MoP2 (Cmc21), (010) surface, 16.7 Å film by DFT-PBE -> work function 4.93 eV
GeSb2Se4, As_Se (next to 3 Sb) in a sheet, with 25% arsenic and +2.4% equibiaxial strain in the sheet plane by DFT-HSE06 (remark: doubtful) -> work function 6.07 eV
TiS2 (P-3m1), 2D form, 3-layer-thick film by DFT (LDA) -> work function 6.08 eV
B2 CoFe (Pm-3m), (110) surface, 8.0 Å film by DFT-PBE -> work function 4.66 eV
ordered W0.5Mo0.5STe (Cm), 2D form, 3-layer-thick film by DFT-PBEsol (remark: doubtful) -> work function 3.27 eV
PbSb2Te4, Al_Pb in a sheet, 1 of 4 replaced by DFT-PBEsol -> work function 4.51 eV
W2GeSi3 (Amm2), (010) surface, 9.1 Å film by rev-vdW-DF2 -> work function 4.62 eV
3R-TaS2, 2D form, 1-layer by DFT (LDA) -> work function 6.15 eV [measured: TaS2 (P63/mmc): work function = 5.6 eV]
TiVSi4 (010) surface (Amm2), film 6.9 angstroms in thickness by DFT-PBE -> work function 4.58 eV
Ga, film, in (010) orientation,, ~12 Å thick, outermost Ga replaced by Hg by PBE+D3(BJ) -> work function 4.38 eV
MgBC (P-6m2), (11-20) surface, 7.1 Å film by PBE+D3(BJ) -> work function 3.39 eV
cubic TiH2 (111) surface, film 7.7 angstroms in thickness by DFT (LDA) -> work function 4.63 eV
fluorite-type CoSi2 (111) surface (Fm-3m), film 9.3 angstroms in thickness by DFT-PBE -> work function 5.16 eV [measured: CoSi2 (Fm-3m): work function = 4.77 eV (photoemission in ultrahigh vacuum)]
HfB2, film, in (11-20) orientation,, ~8 Å thick, outermost Hf replaced by Sc by DFT-PBEsol -> work function 3.73 eV
AuCuSn8 (010) surface (C222), film 11.6 angstroms in thickness by DFT-r2SCAN -> work function 4.12 eV
TiSnSe4 (C2/m), 2D form, 1-layer by r2SCAN+rVV10 -> work function 5.88 eV
PtGa, (001) film, about 8 Å thick, with In for the outermost Pt by DFT-PBE -> work function 4.08 eV
Au2AgSn (11-20) surface (P-6m2), film 4.2 angstroms in thickness by DFT-PBEsol -> work function 4.47 eV
ordered Hf0.5Ti0.5Ge0.5Si1.5 (100) surface (C2), film 8.6 angstroms in thickness by DFT-r2SCAN -> work function 4.09 eV
Fe2CoMn (110) surface (P4/mmm), film 3.9 angstroms in thickness by DFT-PBE -> work function 4.75 eV
CdGeSe3 (R3m), 2D form, 3-layer-thick film by optB86b-vdW (remark: doubtful) -> work function 6.42 eV
beta-tin-type InSb (100) surface (I-4m2), film 8.7 angstroms in thickness by DFT (LDA) -> work function 4.60 eV [measured: InSb (zinc blende, F-43m): work function = 4.77 eV]
ordered Hf0.5Ti0.5Si2 (010) surface (Amm2), film 5.4 angstroms in thickness by DFT-PBE -> work function 4.47 eV
Cu3Ni, film, in (111) orientation,, ~8 Å thick, outermost Cu replaced by Ag by DFT-PBEsol -> work function 4.92 eV